DFT results

At the r²SCAN, for the best-conducting or the mean polarisation level, monoclinic InPd2Ca2 in C2/c shows an energy of the first plasmon for the polarisation of highest conductivity or averaged over polarisations of 10.30 eV. According to r²SCAN+rVV10, orthorhombic TaAg2RbSe4 in Ama2 has a cell volume per atom of 30 Å^3/atom. According to r²SCAN, orthorhombic ZnAg in Pnma has a net spin moment of 0.0 μB/atom. At the r²SCAN level, triclinic CsAuI4O12 in P1 shows a mass per unit volume of 5.27 g/cc, a decomposition energy ΔEd (compound minus competing phases) of 10 meV per atom and a cohesive energy Ec of 2.85 eV atom⁻¹. According to r²SCAN, cubic Ga8Ni3Mo2 in I-43d has a vF (rms) of 1.53 10⁵ m/s. According to r²SCAN+rVV10, orthorhombic Zn2HgS3 in Imm2 has a net spin moment of 0.0 μB/atom. At the r²SCAN+rVV10 level, rhombohedral ScBiB2S6 in R-3 shows a total (electronic + ionic) dielectric constant of 24. According to r²SCAN, orthorhombic GaAg in Pmma has a cell volume per atom of 17 Å^3/atom. Measurements on GaAg (Pm-3m) find a volume of 15.94 Å³/atom (diffraction).